Simulation summary

Crystal	Symmetry	System	Method	Remark	Result	observed
Ba₄AsSe₃	Pm3̄m	-	PET-MAD-S 1.6 (machine-learned potential)	-	V/N 36.7 Å³ per atom	-
SrCuMnGe2	C2	-	HSEsol	not the ground state	density of states within about 0.4 eV of the Fermi energy 0.291 states/eV per atom; spin polarization ratio near the Fermi energy 6.25 %; largest atomic spin magnetic moment 3.925 μ_B	-
Rh₃Zn intermetallic	Imm2	+1.5% (100) biaxial strain	r2SCAN	doubtful	total energy per atom referenced to zero strain 8.102 meV/atom	-
CBrN	R3m	-	PET-MAD-S 1.6+D3(BJ) (machine-learned potential)	-	compression modulus 12 GPa	-
CaBAsO₅	P3₁21	at the lattice parameters of CaBPO₅	HSE06+BSE	-	refractive index at λ = 589 nm from the Bethe–Salpeter equation 1.793	-
C₁₂H₁₂S₄	P2₁/c	external pressure of 4 GPa	optB88-vdW	-	directionally averaged hole effective mass (harmonic mean) 0.659 mₑ	-
VMn₃Se₆ (vanadium manganese selenide)	R3̄	+0.8% (0001) biaxial strain	PBEsol	-	net spin moment 0.95 μB/atom	-
Sc₄P₃S	Cmmm	-	r2SCAN	-	unit-cell edge length a 7.490 Å; b-axis length 10.58 Å; lattice parameter c 3.739 Å; theoretical density 3.416 g cm⁻³; mean nearest-neighbour distance 2.632 Å; shortest bond length from Sc to its first coordination sphere 2.618 Å	-
W₄S₇Te	P3m1	-	GFN1-xTB (tight binding)	-	compression modulus 69 GPa	-
Ag₂GeS₃	Cmc2₁	under uniaxial strain of -1.2% in the [010] direction	PBEsol	-	theoretical band gap 0.35 eV	Ag2GeS3 (Cmc21): optical gap = 2.04 eV (extrapolated as for an indirect gap, at an unstated temperature, by diffuse reflectance, on a polycrystalline sample)
V₄AlSn intermetallic	I422	-	PBEsol	-	density of states within about 0.2 eV of the Fermi energy 1.025 states/eV per atom; shear modulus (VRH average) 30.93 GPa; Hill Young's modulus EH 86.53 GPa; elastic modulus C11 179.2 GPa; elastic modulus C12 139.7 GPa; elastic modulus C13 90.89 GPa	-
dimanganese boride (Mn₂B)	Fddd	-	r2SCAN	-	unit-cell edge length a 4.101 Å; b-axis length 7.077 Å; lattice parameter c 14.17 Å; theoretical density 7.799 g cm⁻³; mean nearest-neighbour distance 2.106 Å; shortest bond length from B to its first coordination sphere 2.045 Å	density = 7.19 g/cm³ (orthorhombic, FeCrB type, single crystal, X-ray diffraction)